crystal; symmetry; system; lab value; functional; remark; result
La2CrAlO6; No. 123; lattice fixed to that of Ac2CrAlO6; -; DFT-r2SCAN; -; bulk modulus 164 GPa
PdNiIn4; No. 123; lattice fixed to that of PdAuIn4; -; DFT-HSE06; -; calculated band gap Eg 0.00 eV
hexagonal NbSi2; -; -; formation enthalpy = -32.1 kcal/mol (298 K); PET-OMat-S (machine-learned potential); -; formation energy from the elements -0.54 eV atom⁻¹
UAu2Sn; R-3m; -; -; DFT (LDA); -; magnetic moment 0.00 μ_B/atom
Na2O; No. 227; -; -; r2SCAN+D3(BJ)-ATM; -; calculated Eg^dir 1.520 eV
Ga2TaSbO8; Cmmm; at 9 GPa; -; AK13; -; calculated band gap Eg 2.71 eV
KMg4As3; No. 166; -; -; DFT-PBEsol; -; volume 24.9 A^3/atom
Tc3Si2Te6; No. 163; -; -; DFT-r2SCAN; doubtful: a missing or small moment may come from starting with too little spin, or none; mean bond length between the Tc site and its 6 nearest neighbours 2.702 Å
Hg6S2SeTe3; P3m1; -; -; DFT-r2SCAN; -; "density 7.635 g/cc; average nearest-neighbour interatomic distance 2.680 Å; length of lattice vector a 4.457 Å; c 21.86 Å; mean bond length between the Hg site and its 4 nearest neighbours 2.735 Å"
Cu3O2; R-3m; -; -; r2SCAN-L; -; magnetic moment 0.17 μ_B/atom
IrAuS4; No. 10; biaxially strained by +0.75% in the (001) plane; -; TASK; doubtful; harmonic average of the effective mass of holes over crystal directions 0.638 m_e
MgGeN2; No. 166; -; MgGeN2 (Pna21): band gap = 4.28 eV (film, optical transmittance); DFT-r2SCAN; -; calculated band gap Eg 3.06 eV